DFT results

IrPtO4 (P-3m1), Cl substituting for O (next to 3 Pt), under -1.6% of biaxial strain in the (0001) plane, 6.25% Cl by PBE+D3(BJ) -> lattice constant a 3.094 Å, lattice constant c 8.947 Å, mean distance from the doped site to its 3 nearest neighbours 2.388 Å, change in volume per atom 5.037 %
W2As3 (#12) by DFT-PBEsol -> lattice constant a 13.31 Å, lattice constant b 3.258 Å, lattice constant c 9.570 Å [experiment: a = 13.322, b = 3.277, c = 9.593 Å (295 K, powder XRD, on the paper's own axes)]
Al4B4N7As (#6), C(N) defect (site 2 of 7), with 7.14% carbon by r2SCAN+rVV10 -> lattice constant a 7.128 Å, lattice constant b 2.835 Å, lattice constant c 9.893 Å, mean distance from the doped site to its nearest neighbour 1.475 Å, change in volume per atom 1.556 %
AlGaInAs3 (#44) by DFT-PBEsol -> lattice constant a 4.107 Å, lattice constant b 4.113 Å, lattice constant c 17.46 Å
Zn5Cd2STe6 (#160), Ga(Zn) defect (site 2 of 5), with 6.67% gallium by DFT-PBE -> lattice constant a 4.402 Å, lattice constant c 75.50 Å, mean distance from the doped site to its 4 nearest neighbours 2.791 Å, change in volume per atom 0.761 %
pyrite-type AuSb2, Bi(Sb) defect, substitution level 1/16 by DFT-PBEsol -> lattice constant a 6.686 Å, mean distance from the doped site to its 4 nearest neighbours 2.876 Å, change in volume per atom 0.669 %
CoVSi (#216) by DFT-PBE -> lattice constant a 5.417 Å, density 5.765 g/cm³, mean distance to the nearest neighbour 2.346 Å, mean distance from Si to its 4 nearest neighbours 2.346 Å
P (#64), Se(P) defect, substitution level 1/24 by PBE+D3(BJ) -> lattice constant a 3.341 Å, lattice constant b 10.25 Å, lattice constant c 4.070 Å, mean distance from the doped site to its 3 nearest neighbours 2.425 Å, change in volume per atom -1.444 %
LaMg4Si3 (P4/mmm) by DFT-PBEsol -> lattice constant a 4.413 Å, lattice constant c 8.626 Å
B31 NiSi by DFT-PBE (remark: doubtful: the k-mesh, or the interpolation on it, may be too coarse) -> lattice constant a 5.157 Å, lattice constant b 3.384 Å, lattice constant c 5.600 Å [experiment: a = 5.173, b = 3.338, c = 5.605 Å (diffraction, on the paper's own axes)]
InNaF4 (#166) by DFT-PBE -> lattice constant a 3.884 Å, lattice constant c 18.45 Å, density 4.416 g/cm³, mean distance to the nearest neighbour 2.209 Å, shortest distance between two atoms 2.061 Å
Cr2Se2Te (#160) by rev-vdW-DF2 -> lattice constant a 3.680 Å, lattice constant c 27.22 Å, density 6.078 g/cm³, mean distance to the nearest neighbour 2.585 Å, mean spacing of the layers 9.073 Å
ordered Cs0.5Na0.5HO (#6) by DFT-PBEsol -> lattice constant a 4.601 Å, lattice constant b 4.115 Å, lattice constant c 5.995 Å, density 2.925 g/cm³, mean distance to the nearest neighbour 1.503 Å, mean distance from Na to its 3 nearest neighbours 2.233 Å
ordered MoSSe0.5Te0.5 (#156), P(Se) defect, substitution level 1/4 by PBE+D3(BJ) -> lattice constant a 3.254 Å, lattice constant c 12.48 Å, mean distance from the doped site to its 3 nearest neighbours 2.379 Å, change in volume per atom -1.333 %
PtGeSb2Te5 (#156), In(Ge) defect, substitution level 1/4 by rev-vdW-DF2 -> lattice constant a 4.180 Å, lattice constant c 16.93 Å, mean distance from the doped site to its 6 nearest neighbours 3.088 Å, change in volume per atom 1.088 %
HfZrN2 (P-6m2), Se substituting for N, 25% Se by DFT-PBEsol -> lattice constant a 3.224 Å, lattice constant c 5.936 Å, mean distance from the doped site to its 6 nearest neighbours 2.740 Å, change in volume per atom 15.49 %